DFT results

A free-standing 2D crystal of monoclinic hafnium trisulfide [P21/m, monoclinic] (layer count 1) was studied in HSE06@PBE, where its ionization potential (IP) equals 6.5 eV.
Within HSE06@PBE, a free-standing 2D crystal of W2MoTe2S2Se2 is found to have an ionization potential (IP) of 5.2 eV.
The (1 1 0) surface plane of cubic lithium oxide [Fm-3m, cubic] (t_film = 11.5 Å) was studied in DFT (PBE), where its ionization potential (IP) equals 4.9 eV.
Within PBE0@PBE, the (11-20) surface plane of hexagonal cadmium telluride (t_film = 9.2 Å) is found to have an ionization potential (IP) of 6.2 eV. In experiments on CdTe (F-43m), the ionisation energy is 5.8 eV.
The (11-20) surface plane of rhombohedral SnSi3 [R3m, rhombohedral] (slab thickness 8.1 Å, H-passivated) was studied in r2SCAN meta-GGA, where its ionization potential (IP) equals 4.8 eV.
Within r2SCAN+rVV10, a free-standing 2D crystal of orthorhombic antimony triselenide [Pnma, orthorhombic] (2 ML) is found to have an ionization potential (IP) of 5.1 eV. As measured, Sb2Se3 (orthorhombic, Pbnm setting, Pnma) has an ionisation energy of 5.13 eV ((100) face, XPS valence band edge and secondary electron cut-off).
The (11-20) surface plane of trigonal Cd2SSe [P3m1, trigonal] (t_film = 8.6 Å) was studied in DFT (PBE), where its ionization potential (IP) equals 6.0 eV.
Within DFT (PBEsol), the (1 0 0) surface plane of orthorhombic GeSnO4 [Cmmm, orthorhombic] (t_film = 9.8 Å) is found to have an ionization potential (IP) of 7.8 eV.
The (11-20) surface plane of trigonal Cs2PtC2 [P-3m1, trigonal] (t_film = 11.5 Å) was studied in DFT-LDA, where its ionization potential (IP) equals 2.2 eV.
Within DFT-LDA, a sheet of Bi2Sb2SeTe5 [Pm] (1 layer) is found to have an ionization potential (IP) of 5.3 eV.
The (1 0 0) surface plane of monoclinic In2S2Se [C2, monoclinic] (t_film = 4.9 Å) was studied in DFT (PBE), where its ionization potential (IP) equals 6.0 eV.
Within HSE06@PBE, a sheet of BiSbTe3 [P21/m] (2 layers) is found to have an ionization potential (IP) of 5.1 eV.
Within PBE0@PBE, a free-standing 2D crystal of hexagonal indium monosulfide [P63/mmc, hexagonal] (4 ML) is found to have an ionization potential (IP) of 6.7 eV.
Within DFT (PBEsol), a neutral iridium vacancy (V_Ir) (site 2 of 2) in a sheet of BiIr2NbS8 (36-atom host supercell) is found to have an ionization potential (IP) of 5.6 eV.
The (1 0 0) surface plane of orthorhombic In4GaSb5 [Imm2, orthorhombic] (t_film = 9.1 Å) was studied in r2SCAN meta-GGA, where its ionization potential (IP) equals 4.7 eV.
Within HSE06@PBE, the (010) surface of In2AlP3 [Cc] (12.2 Å film) is found to have an ionization potential (IP) of 5.8 eV.
The (11-20) surface plane of rhombohedral Li2ZrMoO6 [R-3, rhombohedral] (t_film = 7.6 Å) was studied in vdW-DF2, where its ionization potential (IP) equals 6.9 eV.
Within DFT (PBEsol), the (0 1 0) surface plane of monoclinic yttrium tantalate [P21/c, monoclinic] (t_film = 4.9 Å) is found to have an ionization potential (IP) of 7.6 eV.
Within r2SCAN meta-GGA, a free-standing 2D crystal of BiSb3O4Br4 (remark: doubtful) is found to have an ionization potential (IP) of 6.9 eV.
A sheet of WMoSe3Te [Pmc21] (2 layers) was studied in PBE+D3(BJ) (remark: doubtful), where its ionization potential (IP) equals 5.3 eV.
The (0 0 1) surface plane of tetragonal Na2CuInP2 [P-4m2, tetragonal] (t_film = 14.2 Å) was studied in HSE06 hybrid DFT, where its ionization potential (IP) equals 2.6 eV.
Within vdW-DF-cx, a free-standing 2D crystal of BeSiCS (remark: doubtful) is found to have an ionization potential (IP) of 5.0 eV.
The (11-20) surface plane of rhombohedral TiSiC2 [R3m, rhombohedral] (t_film = 9.5 Å) was studied in DFT-LDA, where its ionization potential (IP) equals 4.2 eV.
A (110) film of MgO (about 7 Å thick) was studied in RPBE, where its ionization potential (IP) equals 4.4 eV.